Ba2CuTaO6 (Fm-3m) was studied in GW (G0W0@r²SCAN), where its calculated VBM–CBM gap equals 1.66 eV.
Ca2PdCu (Fm-3m) was studied in DFT (r2SCAN), where its imaginary part of the dielectric constant due to interband transitions at 0.5 eV equals 6.1, its imaginary part of the dielectric constant due to interband transitions at 0.75 eV equals 10, its imaginary part of the dielectric constant due to interband transitions at 1 eV equals 14, its imaginary part of the dielectric constant due to interband transitions at 1.25 eV equals 28, its imaginary part of the dielectric constant due to interband transitions at 1.5 eV equals 28 and its imaginary part of the dielectric constant due to interband transitions at 2 eV equals 7.0.
Pd2Au2Zn3 (C2/m) was studied in DFT (r2SCAN), where its EFG tensor eigenvalue Vzz for Pd equals 5.44 ×10²¹ V/m², its EFG asymmetry parameter η at the Pd site equals 0.00, its Pd NQCC (absolute value) equals 86.8 MHz and its highest Pd NQR frequency equals 26.0 MHz.
Cu2ZrTeSeS (C2/m) was studied in r²SCAN shifted to the HSE06 gap, where its long-wavelength index of refraction equals 3.29, its optical permittivity ε_opt equals 10.8, its RI at 589 nm equals 4.08, its long-wavelength refractive-index anisotropy equals 0.192, its birefringence at a wavelength of 589 nm equals 0.914 and its threshold energy for direct absorption of 1 per micrometer equals 1.06 eV.
Within DFT (r2SCAN), ScRuAl4 (Pmma) is found to have a DOS at EF of 0.31 per eV per atom.
BaSr2MgSi2O8 (P-3m1) was studied in DFT (r2SCAN), where its energy spacing of the two uppermost valence bands equals 0.13 eV.
Rb3Br2Cl (Immm) was studied in r²SCAN+rVV10, where its mean net atomic charge of Rb from Bader analysis equals 0.84 e, its mean net atomic charge of Br from Bader analysis equals -0.83 e and its mean net atomic charge of Cl from Bader analysis equals -0.86 e.
In the lab, Mn (P4132) shows a density of 7.26 g/cm³ (β, 293 K). In the lab, Mn (I-43m) shows a Young's modulus of 191 GPa (293 K, annealed), a Poisson's ratio of 0.24 (polycrystal, derived from measured elastic moduli) and a bulk modulus of 131 GPa (powder, X-ray diffraction in a diamond anvil cell to 42 GPa). In the lab, Mn (complex cubic, I-43m) shows a shear modulus of 82.6 GPa (polycrystal). Mn (P4132) was studied in DFT (r2SCAN), where its rigidity modulus equals 70.8 GPa, its Young's modulus of elasticity equals 158 GPa, its Poisson's coefficient ν equals 0.12, its mass per unit volume equals 6.39 g/cm^3, its K equals 68.7 GPa and its universal elastic anisotropy (AU) equals 0.08.